Simulation summary

formula; symmetry; system; method; calculated direct band gap [eV]; expt.
lanthanum fluoroselenide; P-6m2, #187; -; B3PW91; 2.605; LaSeF (P4/nmm): band gap 2.2 eV
zinc monoxide; R3m, #160; +4.5% strain along the [0001] axis, no transverse cell relaxation; HSE; 2.279; unstrained ZnO (P63mc): band gap 3.2 eV (bulk)